First-principles data

V$_4$NdSr$_3$O$_{12}$ (Cm, monoclinic)
functional: PBE+U
volume: 12 Å³ per atom

Ce$_{2}$BiO$_{2}$ (I4/mmm), biaxially strained by -1.5% in the (100) plane
functional: PET-OMat-S (machine-learned potential)
volume: 21 Å³ per atom
observed: unstrained Ce2BiO2 (I4/mmm): volume 22.35 Å³/atom (diffraction)

NbTa$_5$Sb$_2$ (P$\bar{4}$m2, tetragonal), +2% biaxial strain in the (001) plane
functional: PET-OMAD-S (machine-learned potential)
volume: 18 Å³ per atom

Ta$_2$O$_5$ (Pmm2, orthorhombic), +1% uniaxial strain along [001]
functional: r2SCAN
volume: 13 Å³ per atom
observed: unstrained Ta2O5 (Pmmm): volume 12.73 Å³/atom (diffraction)

hexagonal GaPtMn (P6$_3$/mmc, hexagonal)
functional: PBE
volume: 15 Å³ per atom
observed: volume 15.08 Å³/atom (diffraction)

Al$_2$ScInN$_4$ (P3m1, trigonal), -1% biaxial strain in the (10-10) plane
functional: PBE
volume: 13 Å³ per atom

HfZrGe2O8 (Pm)
functional: r2SCAN
volume: 11 Å³ per atom

CSi$_3$O$_8$ (P3, trigonal)
functional: PBE
volume: 14 Å³ per atom